Computed values

At the DFT (r2SCAN) level, Sr2Mg5Zn3 in Cmc21 shows a volume of 24.7 Å³ per atom.
According to DFT (r2SCAN), Rh3Sr5 in P6_3/mcm, #193 has a volume of 28.7 Å³ per atom.
According to DFT (r2SCAN), GaPtMg2 in P6_3/mmc, #194 has a volume of 17.7 Å³ per atom.
According to r2SCAN+rVV10, C10H22N4O10 in C2 has a volume of 8.5 Å³ per atom. Measurements on it find a volume of 8.73 Å³/atom (130 K, diffraction).
At the r2SCAN+rVV10 level, Ba3Sr2CaTe6 in C2/m shows a volume of 39.1 Å³ per atom.
At the r2SCAN+rVV10 level, HfRa2S4 in I4/mmm, #139 shows a volume of 28.4 Å³ per atom.
According to DFT (r2SCAN), AlSc2Ge2 in P4/mbm, #127 has a volume of 18.2 Å³ per atom.
According to r2SCAN+rVV10, InAgRb2Br6 in P2_1/c, #14 has a volume of 31.5 Å³ per atom.
At the DFT (r2SCAN) level, LaAgC2O6 in C2/c, #15 shows a volume of 13.7 Å³ per atom.
According to DFT (r2SCAN), Ga2ZnRh4Y in P4/mmm, #123 has a volume of 14.9 Å³ per atom.
According to DFT (r2SCAN), InZr4C2Te in P-6m2, #187 has a volume of 18.3 Å³ per atom.
At the DFT (r2SCAN) level, Pu3K5O12 in P-62m, #189 shows a volume of 17.0 Å³ per atom.
According to DFT (r2SCAN), PbAg4P10 in R3m, #160 has a volume of 21.2 Å³ per atom.
At the r2SCAN+rVV10 level, ScAuBaSe3 in P2_1/m, #11 shows a volume of 25.3 Å³ per atom.
At the r2SCAN+U level, Co3NiNaO8 in C2/m, #12 shows a volume of 11.7 Å³ per atom.
According to DFT (r2SCAN), Ag2HgTcF8 in P2/m has a volume of 15.8 Å³ per atom.